Computed values

Mo2GaC MAX phase (P63/mmc) by PET-OMAD-S (machine-learned potential) -> volume 13.0 Å³ per atom
GaInSb₂ (P3m1, no. 156), -1.2% uniaxial deformation along [11-20] by MACE-MPA-0 (machine-learned potential) -> volume 32.7 Å³ per atom
Mn₆VSbO₁₂ (C2/m, no. 12) by r2SCAN meta-GGA -> net magnetic moment 1.30 μB per atom
Mo6TlS8 (R-3) by DFT (PBEsol) -> volume 18.3 Å³ per atom
AgYSb₂ (P4/nmm, no. 129) by DFT (PBEsol) -> density 7.784 g/cm³, mean distance to the nearest neighbour 2.963 Å, lattice constant a 4.272 Å, lattice constant c 10.29 Å, mean distance from the Y site to its 12 nearest neighbours 3.273 Å [experiment: a = 4.276, c = 10.48 Å (polycrystal, quoted from Sologub et al.)]
Al₂Ni₃Mn (P4/mmm, no. 123), -1.5% uniaxial deformation along [100] by r2SCAN meta-GGA -> net magnetic moment 0.77 μB per atom
NiAs-type MnSe (P6₃/mmc, no. 194), biaxially strained by +2% in the (0001) plane, cell otherwise fixed by PET-OMat-S (machine-learned potential) -> lowest optical phonon at the zone centre (negative if imaginary) 118.3 cm⁻¹
Co₅O₈ (F-43m, no. 216) by optB88-vdW -> net magnetic moment 0.39 μB per atom
TiSiO₄ (Cmmm, no. 65) by DFT (PBE) -> volume 9.4 Å³ per atom
SnCuAgSe₃ (Cm, no. 8), +0.75% uniaxial deformation along [100] by DFT-LDA -> density of states within about 0.2 eV of the Fermi level 0.095 states/eV per atom
3R-MoS2 (R3m), at 2 GPa by GW (G₀W₀@PBE) -> theoretical smallest direct gap 2.333 eV
VScCa₂O₆ (I4/m, no. 87), +1% (001) biaxial strain by DFT (PBE) -> mean electron effective mass 0.99 electron masses
TiZrSi₂ (Pmmm, no. 47) by DFT-LDA -> volume 15.4 Å³ per atom
Al₂AsSb (P-4m2, no. 115) by DFT (PBE) -> lowest optical phonon at the zone centre (negative if imaginary) 78.37 cm⁻¹
Al₂In₂N₃Sb (P3m1, no. 156) by DFT-LDA -> formation energy -0.68 eV per atom
SnTi₂Sr₃O₉ (P4/mmm, no. 123) by DFT (PBE) -> lattice constant a 4.003 Å, lattice constant c 11.96 Å, density 5.383 g/cm³, mean distance to the nearest neighbour 2.138 Å